Simulation summary

Crystal; Symmetry; Case; Functional; Remark; Result; experimental value
manganese disulfide; P-3m1, #164; -; rev-vdW-DF2; -; net moment 0.94 μB/atom; -
Ca2Pd2Al2SiGe; Pm; 1 + 1 superlattice; r2SCAN meta-GGA; -; density of states within about 0.4 eV of the Fermi level 0.422 states/eV per atom; -
ordered Sr0.5Ca0.5MgCu2; P4/mmm, #123; 2:2 superlattice; r2SCAN meta-GGA; doubtful: differences from other cells or methods may come from unequal k-meshes, smearings or other settings; "lattice constant a 3.450 Å; lattice constant c 26.52 Å"; -
Ca2Ag3Ga; R-3m; -; r2SCAN meta-GGA; -; energy of formation -0.32 eV/atom; -
CoCu2RhTi2; Amm2, #38; 1:1 superlattice; r2SCAN meta-GGA; -; density of states within about 0.4 eV of the Fermi level 0.455 states/eV per atom; -
W2CoNi; I4/mmm; -; HSE06 hybrid DFT; -; "density of states within about 0.4 eV of the Fermi level 0.466 states/eV per atom; spin polarisation near the Fermi level 22.16 %; largest spin moment on one atom 1.675 μB"; -
CoNbTa; P4/nbm, #125; 2:2 superlattice; r2SCAN meta-GGA; -; volume 15.4 Å³/atom; -
ordered Cs0.5K0.5BaSb; P-6m2, #187; 2:2 superlattice; r2SCAN meta-GGA; -; mean electron mass 0.32 m_e; -
AlSbSi; P3m1, #156; -; r2SCAN meta-GGA; -; energy of formation -0.03 eV/atom; -
ordered LaAuAl0.5In0.5Ga2; Pmm2, #25; 1:1 superlattice; HISS; -; density of states within about 0.4 eV of the Fermi level 0.211 states/eV per atom; -
NbMoIr2Co4; Pm; 1 + 1 superlattice; r2SCAN meta-GGA; -; energy of formation -0.12 eV/atom; -
Fe2KSe2; I4/mmm, #139; -; PET-OMat-S (machine-learned potential); -; volume 20.9 Å³/atom; -
CrB4; Pnnm; -; DFT (PBEsol); -; energy of formation -0.35 eV/atom; -
Zr8Rh2CuAg; Pmmm; 1 + 1 superlattice; r2SCAN meta-GGA; -; "density 7.759 g/cm³; mean distance to the nearest neighbour 2.880 Å; lattice constant a 4.661 Å; lattice constant b 4.671 Å; lattice constant c 10.88 Å; mean distance from Cu to its 8 nearest neighbours 2.855 Å"; -
La2Ni2Sn2SiGe; Amm2; 1 + 1 superlattice; PET-OMat-S (machine-learned potential); -; "shear modulus (Hill average) 27.32 GPa; Young's modulus (Hill average) 73.64 GPa; highest zone-centre vibration of the computed cell 280.1 cm⁻¹; Poisson's ratio (Hill average) 0.348; longitudinal speed of sound in a polycrystal 4.052 km/s; transverse speed of sound in a polycrystal 1.957 km/s"; -
full-Heusler Co2MnSi; -; -; DFT (PBEsol); -; volume 10.7 Å³/atom; volume = 11.09 Å³/atom (diffraction)